[r2SCAN] rock salt GaN with In on 8.33% of the cation sites, stress-free, one quasi-random Ga44In4N48 cell (remark: not checked against measurements): lattice constant a = 4.261 Å
[LDA] polar orthorhombic (Pca21) HfO2 with Be on 9.38% of the cation sites and compensating vacancies on 4.69% of the O sites, stress-free, one quasi-random Hf29Be3O61 cell (remark: not checked against measurements; the polar phase is strongly distorted; a more distorted form of the stress-free polar phase is lower): lattice constant a = 5.145 Å, unit-cell edge b = 4.994 Å, unit-cell edge c = 4.976 Å
[r2SCAN] wurtzite GaN with Sr on 12.5% of the cation sites and Zr on 12.5% of the cation sites, stress-free, one quasi-random Ga36Sr6Zr6N48 cell (remark: not checked against measurements): lattice constant a = 3.343 Å, unit-cell edge c = 5.330 Å
[r2SCAN] CaAuBi (F-43m) (remark: without dispersion, so weakly bound layers or chains may lie too far apart): a = 6.906 Å; vs lab value: a = 6.851 Å (diffraction)
[LDA] In-doped anatase TiO2 with 4 In substituting for Ti and 2 oxygen vacancies per 8 formula units, lowest arrangement found, stress-free, space group C2/m, the ideal anatase cell's axes a ≤ b (remark: not checked against measurements; the anatase cell is partly reconstructed): a = 3.571 Å, cell parameter along the b axis = 3.971 Å, cell parameter along the c axis = 10.623 Å, cell volume per formula unit = 36.51 Å^3, largest absolute difference between a cell angle and 90° = 13.6 deg
[LDA] wurtzite GaN with Be on 4.17% of the cation sites and O on 4.17% of the anion sites, stress-free, one quasi-random Ga46Be2N46O2 cell (remark: not checked against measurements): lattice constant a = 3.140 Å, unit-cell edge c = 5.114 Å
[LDA] polar orthorhombic Hf0.5Zr0.5O2 (space group 29) with cation-site Co at 9.38% and compensating O vacancies on 4.69% of the O sublattice, stress-free, one quasi-random Zr15Hf14Co3O61 cell (remark: not checked against measurements): lattice constant a = 5.148 Å, unit-cell edge b = 4.993 Å, unit-cell edge c = 5.011 Å
[PBEsol] wurtzite GaN with Sc on 25% of the cation sites, (0001) film at -3% biaxial strain, one quasi-random Ga36Sc12N48 cell (remark: not checked against measurements): lattice constant a = 3.170 Å, unit-cell edge c = 5.333 Å
[r2SCAN+rVV10] SrZrO3 perovskite, (001) film at 0% biaxial strain, space group Pnma, pseudocubic axes a ≤ b (remark: not checked against measurements): a = 4.100 Å, cell parameter along the b axis = 4.100 Å, cell parameter along the c axis = 4.102 Å, cell volume per formula unit = 68.96 Å^3, average cation–anion–cation bond angle between linked octahedra = 155.7 deg, largest absolute difference between a cell angle and 90° = 0.4 deg
[LDA] ZnO (wurtzite, P6_3mc), stress-free: lattice constant a = 3.188 Å, unit-cell edge c = 5.153 Å
[PBEsol] wurtzite AlN with Zn on 8.33% of the cation sites and Ti on 8.33% of the cation sites, (0001) film at 0% biaxial strain, one quasi-random Al40Zn4Ti4N48 cell (remark: not checked against measurements): lattice constant a = 3.145 Å, unit-cell edge c = 4.993 Å
[r2SCAN] a random fcc Cu0.75Pt0.25 alloy: lattice constant a = 3.691 Å, average Cu-Cu bond length = 2.592 Å, average Cu-Pt bond length = 2.622 Å, average Pt-Pt bond length = 2.710 Å